Simulation summary

## tetragonal CaPd2SiP (space group I4mm)
WC results
D(E) averaged from about 0.2 eV below to about 0.2 eV above EF: 0.449 states/eV per atom

## orthorhombic Fe13Ga3 (space group Amm2)
DFT (LDA) results
D(E) averaged from about 0.4 eV below to about 0.4 eV above EF: 0.953 states/eV per atom
spin polarization around the Fermi energy: -20.69 %
largest atomic spin magnetic moment: 2.361 Bohr magnetons

## monoclinic Hf2TiS4Se2 (space group Cm), -0.5% biaxial strain in the (001) plane
HSE06+D3 results
calculated direct band gap: 1.085 eV
E(ε) − E(0): 0.730 meV atom⁻¹
average in-plane normal stress (+ tensile, − compressive): -0.829 GPa

## tetragonal Ti2CrIr2NiAl2 (space group P-4m2)
DFT (LDA) results
orbital magnetic moment of the most magnetic element: 0.031 Bohr magnetons
isotropic Poisson ratio (VRH): 0.319
polycrystalline P-wave velocity: 5.830 km/s
shear sound speed (polycrystalline): 3.007 km/s
θD from elastic constants: 425.5 K

## rhombohedral Al4B3Sb3As4 (space group R3m)
DFT (r2SCAN) results
formation enthalpy: 0.0 eV atom⁻¹

## tetragonal CoSn2 (cobalt distannide) (space group I4/mcm), +1% uniaxial strain along [100]
DFT (PBEsol) results
D(E) averaged from about 0.2 eV below to about 0.2 eV above EF: 0.492 states/eV per atom
E(ε) − E(0): 1.028 meV atom⁻¹
longitudinal stress in uniaxial tension (+) or compression (−): 1.984 GPa

## tetragonal YPt2B2C (yttrium platinum borocarbide) (space group I4/mmm), -1% uniaxial strain along [001]
DFT (r2SCAN) results
V/N: 13 Å3/atom

## tetragonal TiNbCu4Al2 (space group P4/mmm), +1% biaxial strain in the (001) plane
DFT (PBEsol) results
remark: doubtful
E(ε) − E(0): 0.870 meV atom⁻¹

## tetragonal ordered Cs0.5Rb0.5Br0.5I0.5 (space group P4/mmm), -1% uniaxial strain along [100]
AM05 results
mean electronic dielectric constant ε∞: 2.692
n∞ (orientational average): 1.641

## orthorhombic Co5CuIn6 (space group Cmmm)
DFT (PBEsol) results
bulk modulus K: 139 GPa

## rhombohedral TiTa3C3Si (space group R3m)
MACE-MPA-0 (machine-learned potential) results
V/N: 12 Å3/atom

## RhCo6Pt (space group P-6m2)
r2SCAN+rVV10 results
D(E) averaged from about 0.2 eV below to about 0.2 eV above EF: 0.731 states/eV per atom
spin polarization around the Fermi energy: -59.79 %
largest atomic spin magnetic moment: 2.016 Bohr magnetons
orbital magnetic moment of the most magnetic element: 0.062 Bohr magnetons

## tetragonal Ti4Mn (space group I4/m)
hybrid DFT (HSE06) results
formation enthalpy: 0.2 eV atom⁻¹

## trigonal Pd4In3Sn2Sb (space group P3m1)
MS0 results
D(E) averaged from about 0.2 eV below to about 0.2 eV above EF: 0.328 states/eV per atom

## tetragonal AgAlSe2 (silver aluminium diselenide) (space group P-4m2), +1.5% biaxial strain in the (001) plane
DFT (PBEsol) results
calculated direct band gap: 0.578 eV
expt.: unstrained AgAlSe2 (I-42d): band gap = 2.5 eV

## α-perfluoromethane (space group C2/c), at 1 GPa
r2SCAN+D3(BJ) results
V/N: 11 Å3/atom
expt.: CF4 (C2/c) at ambient pressure: volume = 13.28 Å³/atom (diffraction)

## monoclinic PdIn (space group C2/m)
MS2 results
D(E) averaged from about 0.2 eV below to about 0.2 eV above EF: 0.365 states/eV per atom

## orthorhombic Ti2RhAl3 (space group Cmmm)
N12 results
D(E) averaged from about 0.2 eV below to about 0.2 eV above EF: 0.806 states/eV per atom

## orthorhombic PdSi2 (space group Pnnm)
DFT (PBEsol) results
wavenumber of the lowest-lying optical phonon at the Brillouin zone centre (negative if imaginary): 58.25 cm^-1

## Mn3Al (space group P63/mmc)
r2SCAN+rVV10 results
remark: not the ground state
net magnetic moment μ: 2.5 Bohr magnetons per atom

## tetragonal Ba2Pt3CuSn4 (space group P-4m2), at 1.5 GPa
DFT (PBEsol) results
V/N: 23 Å3/atom

## hexagonal NbVPd6 (space group P-6m2)
DFT (PBEsol) results
V/N: 15 Å3/atom

## Ta2Si (space group I4/mcm), -0.8% uniaxial strain along [100]
hybrid DFT (HSE06) results
V/N: 16 Å3/atom

## PbGe2SSe2 (space group Imm2), at 4 GPa
hybrid DFT (HSE06) results
calculated direct band gap: 0.253 eV
median optical excitation energy: 2.627 eV